We ran PET-OMAD-S (machine-learned potential) on ZrTiO4 [Cmmm] (+1.6% biaxial strain in the (100) plane, other dimensions held) and found that its energy relative to the unstrained structure is 9.755 meV per atom and its average in-plane normal stress (+ tensile, − compressive) is 8.197 GPa.
When Cd2ZnTe3 [I-4m2] is calculated with Stillinger-Weber (force field), the Hill shear modulus is 19.80 GPa, the aggregate Young's modulus Y (VRH) is 51.95 GPa, the elastic constant C11 is 78.57 GPa, the elastic constant C12 is 26.88 GPa, the elastic constant C13 is 34.36 GPa and the elastic constant C33 is 65.44 GPa.
When γ-AlTi [P4/mmm] (3 GPa) is calculated with PBE, the lowest zone-center optical phonon frequency (negative if imaginary) is 273.5 1/cm.
We ran PBEsol on Ba4CdO5 [I4/mmm] and found that its ΔH_f is -2.41 eV atom⁻¹.
We ran PBE on Ge3C2 [Cm] (+0.75% biaxial strain in the (001) plane) and found that its volume per atom is 14.3 A^3/atom.
When Pd3As2Se2 [C2/m] (+1.8% shear strain between [010] and [001]) is calculated with PBEsol, the DOS within ~0.4 eV of E_F is 0.390 states/eV per atom, the energy relative to the unstrained structure is 0.171 meV per atom and the τ_shear is 0.162 GPa.
We ran PBEsol on CoFe2Ni [I-4m2] (+2.4% strain along [110], no Poisson relaxation) and found that its DOS within ~0.2 eV of E_F is 0.869 states/eV per atom, its average electron speed at the Fermi level is 2.873 10⁵ m/s, its spin polarisation of the electronic states near the Fermi level is -53.30 %, its largest single-site spin moment (m_max) is 2.579 Bohr magnetons, its energy relative to the unstrained structure is 6.339 meV per atom and its applied uniaxial stress (σ > 0 for tension) is 8.098 GPa.
When TaNb3P4 [Cc] (Cc order with 50% unlike pairs) is calculated with WC (remark: doubtful: it includes the strain energy of another functional's geometry), the configurational energy (C2 ordering taken as zero) is 0.148 meV per atom.
When Al2GaN4Sc [P3m1] is calculated with LDA (remark: doubtful: it includes the strain energy of another functional's geometry), the ΔH_f is -1.54 eV atom⁻¹.
When 2H-CuGaO2 [P63/mmc] (+2% (0001) biaxial strain) is calculated with HSEsol, the computed minimum direct band gap is 3.639 eV. In the lab, unstrained CuGaO2 (Pna21) shows a band gap of 1.47 eV (powder, diffuse reflectance absorption edge).
We ran r2SCAN on W2GeSi3 [P2/m] (+2.25% shear strain between [001] and [010]) and found that its DOS within ~0.4 eV of E_F is 0.127 states/eV per atom, its energy relative to the unstrained structure is 3.743 meV per atom and its τ_shear is 3.804 GPa.
We ran PBE on CdO3Sn [Cm] (+2% (100) biaxial strain) and found that its computed energy band gap is 0.26 eV. Measurements on unstrained CdO3Sn (perovskite) find a band gap of 3.0 eV.
When SrPbZrTiO6 [F-43m] is calculated with SCAN (remark: doubtful), the harmonic mean of the directional hole effective masses is 1.502 m_e.
When As2CoMnO7 [C2] is calculated with r2SCAN, the net magnetic moment μ is 0.00 μ_B/atom.
We ran HSE06@PBE on Hf3S4Se2 [P-3m1] (biaxially strained by +1.5% in the (0001) plane, cell otherwise fixed) and found that its computed minimum direct band gap is 2.360 eV.
We ran vdW-DF on Ge2N2O [Cmc21] and found that its computed energy band gap is 2.21 eV.
We ran vdW-DF-cx on modified-fluorite O2Ru and found that its DOS within ~0.4 eV of E_F is 0.487 states/eV per atom.
When Y2Sc3N5 [Immm] is calculated with PET-MAD-S 1.6 (machine-learned potential) (remark: without LO-TO splitting), the ω_max(Γ) is 624 1/cm.
We ran PBE on FeLiS2 [P-3m1] and found that its DOS within ~0.2 eV of E_F is 0.841 states/eV per atom, its average electron speed at the Fermi level is 1.311 10⁵ m/s, its spin polarisation of the electronic states near the Fermi level is -93.54 % and its largest single-site spin moment (m_max) is 0.884 Bohr magnetons.
When ordered ZnTe0.25Se0.75 [P-43m] is calculated with r2SCAN, the m_e* is 0.13 m_e.
When matlockite-type BrFSr (uniaxial strain ε = -1% along [110]) is calculated with HSE06, the computed minimum direct band gap is 6.303 eV.
We ran HSE06@PBE on KSbO3 [Pnma] (-2.4% biaxial strain in the (100) plane) (remark: doubtful: a single step from semilocal orbitals may not be sound here) and found that its computed energy band gap is 0.72 eV.
When rock-salt InN [Fm-3m] is calculated with PBE, the longitudinal sound velocity v_l (polycrystalline) is 5.921 km s⁻¹, the transverse acoustic velocity v_T in polycrystalline form is 3.409 km s⁻¹ and the Debye temperature from elastic wave velocities is 479.9 K. In the lab, InN (P63mc) shows a Debye temperature of 660 K (calorimetric, fit over narrow temperature range, heat capacity Debye fit).
We ran LDA on Co2FeMn [P4mm] (uniaxial strain ε = +1% along [100]) (remark: doubtful) and found that its DOS within ~0.2 eV of E_F is 1.543 states/eV per atom, its average electron speed at the Fermi level is 2.580 10⁵ m/s, its spin polarisation of the electronic states near the Fermi level is -15.87 % and its largest single-site spin moment (m_max) is 1.415 Bohr magnetons.